ordered PbZr0.6Ti0.4O3 (space group Cm, No. 8), Ga replacing Pb (site 3 of 5), 1 out of 5 by DFT (PBEsol) → cell spin magnetic moment 1 μB
Co2Cu (space group P-3m1, No. 164) by EAM (force field) → K0 156 GPa
AuAg3, (0001) film, about 10 Å thick, with Cu for the outermost Ag by DFT (PBE) → WF 4.7 eV
Co2P (space group Pnma) by DFT (PBEsol) → average volume per atom 10 Å3/atom [experimental value: volume = 10.92 Å³/atom (diffraction)]
Sc2InAl3N6 (space group P31m, No. 157) by optB88-vdW → energy of mixing ΔE_mix (reference states: InAlN2 and ScAlN2, both in space group P3m1) 0.829 meV/atom
ordered Ga0.25Al0.75P0.25As0.75 (010) (space group Cm, No. 8), 6.0 Å thick layer by WC → surface energy γ 0.9 J/m^2
ScSbSeTe2 (space group R3m), sheet, 3 layers by rev-vdW-DF2 (remark: doubtful) → WF 5.8 eV
FeCo8Se6S2 (space group I4/mmm, No. 139) by DFT (PBE) → D(E) averaged from about 0.4 eV below to about 0.4 eV above EF 0.552 states/eV per atom
Na14Mn2O9 (space group P-3, No. 147), H replacing O (site 3 of 3), 1 out of 9 by r2SCAN meta-GGA (remark: doubtful: it includes the strain energy of another functional's geometry) → substitution energy 4.9 eV
Bi2Te3 (space group R-3m) by DFT (PBE) → calculated minimum direct band gap 0.257 eV [experimental value: smallest direct gap = 0.18 eV]
NbO (niobium monoxide), (110)-oriented slab, ~8 Å thick by DFT (PBE) → D(E) averaged from about 0.2 eV below to about 0.2 eV above EF 0.714 states/eV per atom
Ba2SrPbHf4O12 (space group I4/mmm, No. 139) by vdW-DF-C09 (remark: doubtful: it includes the strain energy of another functional's geometry) → E_f -3.5 eV per atom
rhombohedral bismuth triiodide, atomically thin sheet, thickness of 2 layers by PBEsol+D3(BJ) → calculated energy gap 2.4 eV [experimental value: BiI3 (6-layer polytype, R-3): band gap = 2.8 eV (film, 1 layer, scanning tunnelling spectroscopy)]
La5YO9 (space group P3m1, No. 156), Zr replacing La (site 1 of 5), 20% Zr doping by DFT (PBE) → lattice parameter along the a axis 3.827 Å, unit cell dimension c 18.10 Å, ⟨d⟩ from the doped site to its 7 NNs 2.352 Å, atomic volume change ΔΩ/Ω0 -5.147 %
CrSiTe3 (chromium silicon telluride) (space group R-3, No. 148) by r2SCAN+rVV10 → average volume per atom 28 Å3/atom
NiCo2S4 (nickel cobalt sulfide) (space group I4_1/amd, No. 141), neutral Co interstitial, 28-atom cell, chemical potentials of the pure elements by MACE-MPA-0 (machine-learned potential) → defect formation energy 0.6 eV
Cs2HgF4 (space group I4/mmm, No. 139), S replacing F (next to 1 Hg), (001) biaxial strain ε∥ = -1.5% (ordered-cell indexing), 1 of 20 sublattice sites by SevenNet-0 (machine-learned potential) (remark: doubtful: it relaxed to a cell whose proportions differ from the given one's by over 8%) → substitution energy 3.9 eV
AlOCl (aluminum oxychloride) (space group Pmmn, No. 59), atomically thin sheet, thickness of 2 layers by HSE06@PBE → E_vac − E_VBM 8.9 eV
SnPbGeSi3N8 (space group Pm, No. 6) by DFT (PBE) → mean Sn–neighbor distance (4 nearest neighbors) 2.043 Å, mean Pb–neighbor distance (4 nearest neighbors) 2.121 Å
LiAg (space group P3m1, No. 156), neutral vacancy on the Li sublattice (site 1 of 2), 36-site supercell by DFT (PBE) → D(E) averaged from about 0.4 eV below to about 0.4 eV above EF 0.322 states/eV per atom
ordered Sn0.125Ge0.25Si0.625 (space group Pm, No. 6) by r2SCAN meta-GGA → energy of mixing ΔE_mix (reference states: Sn3Si5 and Ge3Si5, both in space group Pm) 16.99 meV/atom
Zn6S2SeTe3 (space group P3m1, No. 156) by MACE-MPA-0 (machine-learned potential) → VRH shear modulus G 18.62 GPa, modulus of elasticity (Hill average) 49.35 GPa, elastic stiffness constant C11 72.10 GPa, elastic stiffness constant C12 38.32 GPa, elastic stiffness constant C13 26.14 GPa, elastic stiffness constant C33 98.76 GPa
Al2AsBi (space group R3m) by PET-MAD-S 1.6 (machine-learned potential) → average volume per atom 27 Å3/atom
orthorhombic palladium disulfide, atomically thin sheet, thickness of 2 layers by rev-vdW-DF2 → conduction band minimum below the vacuum level 4.8 eV
ordered Ti0.5Hf0.5WSi2 (space group Pmm2, No. 25), Ge replacing Si (next to 2 Hf, 6 Si, 1 Ti and 3 W), 6.25% Ge doping by r2SCAN meta-GGA (remark: doubtful: the cells may differ in a second way, such as a distortion that only some of them made, so their differences needn't come from the stated change) → D(E) averaged from about 0.4 eV below to about 0.4 eV above EF 0.492 states/eV per atom
nevskite (bismuth monoselenide), Pb replacing Bi (site 1 of 3), 1 out of 18 by rev-vdW-DF2 → substitution energy 0.4 eV
indium antimonide-I by PET-OMat-S (machine-learned potential) → average volume per atom 36 Å3/atom [experimental value: volume = 34.12 Å³/atom (diffraction)]
CaCN2 (calcium cyanamide) (space group R-3m, No. 166), (11-20) slab, 5.6 Å thick layer by DFT (PBE) → mean distance to the closest neighbouring atom 1.515 Å, extent of the slab's atomic coordinates along the surface normal 3.585 Å, shortest interatomic contact 1.232 Å
niobium indium carbide MAX phase, N replacing C, 1 out of 8 by r2SCAN meta-GGA → lattice parameter along the a axis 3.178 Å, unit cell dimension c 14.43 Å, ⟨d⟩ from the doped site to its 6 NNs 2.184 Å, atomic volume change ΔΩ/Ω0 -0.396 %
YScInN3, (010)-oriented slab, roughly 7 angstroms thick, using the ordered phase's crystallographic axes by DFT-LDA → conduction band minimum below the vacuum level 3.2 eV
ordered MoS0.25Se1.75 (space group Cm, No. 8) by HSE03 → calculated largest energy gap near the Fermi level 1.058 eV, calculated E_gap (HOMO-LUMO) 1.058 eV
LiZn, (111)-oriented slab, approximately 14 Å thick, with Pd on the outermost Li sites by r2SCAN meta-GGA → WF 4.6 eV